Calculated properties

At the DFT-PBE level, B27 FeB (001) (5.9 Å thick) (remark: doubtful: it includes the strain energy of another functional's geometry) shows a γ_surf of 2.73 J/m^2.
At the DFT-PBEsol level, CoNi2Si6 (No. 139) shows a lattice parameter a of 3.782 Å, a c lattice constant of 16.04 Å, a volumetric mass density of 4.992 g cm⁻³, a mean nearest-neighbor separation of 2.303 Å and a shortest interatomic distance d_min of 2.299 Å.
According to optB88-vdW, BaPb3S4O12 (No. 6) (remark: doubtful) has an effective mass of electrons of 1.07 mₑ.
At the DFT-PBEsol level, Pb2Cd3HgSe2Te4 (No. 8) shows a computed bandgap energy of 0.73 eV.
At the r2SCAN+D3(BJ) level, a sheet of MoTe2 (P21/m) (2 layers) shows a computed bandgap energy of 0.00 eV. When MoTe2 (P21/m) is measured, the band gap is 0.01 eV (film, 1 layer, Arrhenius fit of resistance near charge neutrality).
At the PBEsol+D3(BJ) level, orthorhombic LiInSe2 (010) (17.1 Å thick) shows an IP of 6.04 eV.
At the revPBE level, nitrogen incorporated on the carbon sublattice (next to 3 C and 1 Si) in SiC3 (No. 160) (-0.75% (0001) biaxial strain ({111} of the parent cubic lattice), 1 out of 21 replaced) shows a computed widest DOS gap near the Fermi level EF of 0.352 eV and a computed HOMO-LUMO gap of 0.212 eV.
According to DFT-PBE, LaY (11-20) (No. 160) (5.5 Å thick) has a DOS near EF (about ±0.2 eV) of 2.121 states/eV per atom.
According to DFT (r2SCAN), PtNiGeSi (010) (No. 11) (3.5 Å thick) has a DOS near EF (about ±0.2 eV) of 0.329 states/eV per atom.
According to hybrid DFT (HSE06), Ga2Al2As3Sb (11-20) (No. 160) (10.4 Å thick) has an IP of 5.36 eV.
At the DFT-PBEsol level, tetragonal Fe2B (101) (No. 140) (4.8 Å thick) shows a DOS near EF (about ±0.2 eV) of 0.833 states/eV per atom, a near-EF spin polarization of -44.30 % and a max. atomic spin moment ms of 2.379 μ_B.
At the DFT-PBE level, IrWO5 (010) (No. 38) (5.9 Å thick) shows a DOS near EF (about ±0.2 eV) of 0.405 states/eV per atom.
According to DFT-PBEsol, In2PAs (11-20) (No. 156) (6.3 Å thick) has a γ_surf of 0.59 J/m^2.
According to DFT (r2SCAN), an isolated sheet of In2AlGa3Se4S2 (remark: doubtful) has an IP of 6.01 eV.
According to EAM (force field), WCu5 (P6322) has a min. optical phonon freq. at Γ (imag. as negative) of -36.85 cm^-1.
At the rev-vdW-DF2 level, Cs2PdPt2Se4 (110) (No. 69) (5.7 Å thick) (remark: doubtful: the cells may differ in a second way, such as a distortion that only some of them made, so their differences needn't come from the stated change) shows an EA of 3.28 eV.